DFT results

crystal & space group & case & method & remark & result & observed \\
\hline
cubic KNaBiNbO$_{6}$ & F-43m, No. 216 & - & revTPSS & - & formation energy per atom -1.71 eV/atom & - \\
ordered Zr$_{0.5}$Ti$_{0.5}$S$_{3}$ & - & freestanding sheet & r²SCAN+D3(BJ)-ATM & - & electron band mass 0.66 m₀ & - \\
β-BaZn$_{2}$P$_{2}$ & - & (101) facet, 11.4 Å film & optB88-vdW & - & IP 4.84 eV & BaZn2P2 (I4/mmm): ionisation energy 4.9 eV (powder, photoelectron yield spectroscopy) \\
orthorhombic Pt$_{3}$ZnO$_{6}$ & Cmmm, No. 65 & neutral interstitial hydrogen atom ($\mathrm{H_{i}}$), 30-atom cell & PBEsol & doubtful: the moment doesn't fit the electron count, so bands are partly filled on this k-mesh & net magnetic moment of the simulation cell (spin only) 0.775 Bohr magnetons; maximum local spin moment 0.049 Bohr magnetons & - \\
rhombohedral Cu$_{2}$Al$_{3}$ & R-3m, No. 166 & gold-on-copper substitution ($\mathrm{Au_{Cu}}$), 25% Au & PBE+D3(BJ) & - & DOS within ~0.4 eV of E$_{F}$ 0.306 states/eV per atom & - \\
ZrTi3O8 & C222 & neutral Ti vacancy (site 2 of 2), 36-atom cell & PBEsol & - & net magnetic moment of the simulation cell (spin only) 4 Bohr magnetons & - \\
Mg3Ag & Immm & - & MACE-MPA-0 (machine-learned potential) & - & Voigt–Reuss–Hill shear modulus 15.63 GPa; E$_{VRH}$ 41.98 GPa; ω$_{max}$(Γ) of the simulation cell 262.5 cm^-1; Poisson's ratio (Hill) 0.343; longitudinal sound speed in the polycrystalline material 4.212 km s⁻¹; speed of sound (shear waves, polycrystal) 2.061 km s⁻¹ & - \\
monoclinic MgHgZn$_{4}$O$_{6}$ & Cm, No. 8 & - & AM05 & - & directionally averaged hole effective mass (harmonic mean) 0.390 m₀; energy relative to the composition-weighted average of MgZn$_{2}$O$_{3}$ and HgZn$_{2}$O$_{3}$ in their Cm forms 1.536 meV/atom & - \\